DFT results

magnesium gallium oxide (MgGa₂O₄) [R3m, no. 160] / HSE06 / theoretical smallest direct gap: 4.36 eV / theoretical E_g^SOC: 4.36 eV
Mg₂(BO₃)F [R3̄c, no. 167] / HSE06 / theoretical smallest direct gap: 6.51 eV / theoretical E_g^SOC: 6.20 eV
thallium copper fluoride (TlCuF₃) [I4/mcm, no. 140] / HSE06 / theoretical smallest direct gap: 3.74 eV / theoretical E_g^SOC: 3.65 eV
strontium thorium bromide (SrThBr₆) [Pmma, no. 51] / HSE06 / theoretical smallest direct gap: 3.81 eV / theoretical E_g^SOC: 3.68 eV / theoretical spin-orbit-corrected direct band-gap energy: 3.68 eV
rubidium silver indium bromide (RbAgInBr₆) [C2, no. 5] / r2SCAN+rVV10 / theoretical smallest direct gap: 0.52 eV
aluminum telluride (AlTe) [P6̄m2, no. 187] / HSE06 / theoretical smallest direct gap: 2.42 eV / theoretical E_g^SOC: 1.41 eV / theoretical spin-orbit-corrected direct band-gap energy: 2.34 eV
Cs₂NaTlBi₂ intermetallic [Ibam, no. 72] / HSE06 / theoretical smallest direct gap: 0.54 eV / theoretical E_g^SOC: 0.00 eV
C₆H₁₄F₄HfN₂O₂ [C2/c, no. 15] / r2SCAN+rVV10 / theoretical smallest direct gap: 5.07 eV / theoretical E_g^SOC: 5.07 eV
Pr₅C₂Br₈ [P1̄, no. 2] / HSE06 (remark: 4f levels left out) / theoretical smallest direct gap: 0.89 eV
Ca5P8 [C2/m] / r2SCAN / theoretical smallest direct gap: 1.44 eV
cesium molybdenum chloride (CsMoCl₆) [R3m, no. 160] / HSE06 / theoretical smallest direct gap: 1.50 eV
C6H10INO2 [P-1] / HSE06 / theoretical smallest direct gap: 4.87 eV / theoretical E_g^SOC: 4.70 eV / theoretical spin-orbit-corrected direct band-gap energy: 4.71 eV
tetragonal spinel Cu₂GeO₄ / HSE06 / theoretical smallest direct gap: 4.03 eV
palladium gold fluoride (Pd₂AuF₈) [C2/m, no. 12] / HSE06 / theoretical smallest direct gap: 2.12 eV
RbOsO₄F [C2/m, no. 12] / HSE06 / theoretical smallest direct gap: 4.23 eV / theoretical E_g^SOC: 4.11 eV / theoretical spin-orbit-corrected direct band-gap energy: 4.11 eV
Ba2VO2F5 [P-1] / HSE06 / theoretical smallest direct gap: 5.11 eV / theoretical E_g^SOC: 5.11 eV
C6H3OP [Pnma] / r2SCAN+rVV10 / theoretical smallest direct gap: 3.81 eV
CsBiGeI₆ [P312, no. 149] / r2SCAN+rVV10 / theoretical smallest direct gap: 2.77 eV / theoretical E_g^SOC: 1.78 eV
C₁₀H₂Cl₄F₃NO₂ [P1̄, no. 2] / r2SCAN+rVV10 / theoretical smallest direct gap: 2.86 eV
Tl₅AsBr₈ [F4̄3m, no. 216] / r2SCAN+rVV10 / theoretical smallest direct gap: 2.30 eV / theoretical E_g^SOC: 2.09 eV
rhombohedral CrCl₃ / HSE06 / theoretical smallest direct gap: 3.93 eV [experiment: optical gap = 1.76 eV (single crystal, low-temperature absorbance)]
rubidium thallium uranium chloride (Rb₂TlUCl₈) [P2/m, no. 10] / r2SCAN+U / theoretical smallest direct gap: 0.51 eV / theoretical E_g^SOC: 0.37 eV
K2Fe2O(AsO4)2 [Pnma] / HSE06 / theoretical smallest direct gap: 2.93 eV
AgTeO₂F [P2₁/m, no. 11] / HSE06 / theoretical smallest direct gap: 3.07 eV / theoretical E_g^SOC: 3.01 eV / theoretical spin-orbit-corrected direct band-gap energy: 3.01 eV
CrVSe3 [P21/m] / HSE06 / theoretical smallest direct gap: 1.02 eV
CH₇N₇O₄ [P1̄, no. 2] / HSE06 / theoretical smallest direct gap: 3.65 eV / theoretical E_g^SOC: 3.63 eV
Pb2SiO4 [P-1] / HSE06 / theoretical smallest direct gap: 3.63 eV / theoretical E_g^SOC: 3.51 eV / theoretical spin-orbit-corrected direct band-gap energy: 3.51 eV
LaPuO₂I₂ [P4mm, no. 99] / HSE06 / theoretical smallest direct gap: 2.96 eV
lead palladium bromide (PbPdBr₆) [C2/c, no. 15] / HSE06 / theoretical smallest direct gap: 1.70 eV / theoretical E_g^SOC: 1.56 eV / theoretical spin-orbit-corrected direct band-gap energy: 1.56 eV
Tl₂Mg(SeO₄)₂·6H₂O [P2₁/c, no. 14] / HSE06 / theoretical smallest direct gap: 5.49 eV / theoretical E_g^SOC: 5.30 eV / theoretical spin-orbit-corrected direct band-gap energy: 5.32 eV
C17H14ClFN2O [P-1] / HSE06 / theoretical smallest direct gap: 3.71 eV / theoretical E_g^SOC: 3.68 eV
RbSb(CO₃)₂ [C2/c, no. 15] / HSE06 / theoretical smallest direct gap: 5.88 eV / theoretical E_g^SOC: 5.72 eV / theoretical spin-orbit-corrected direct band-gap energy: 5.81 eV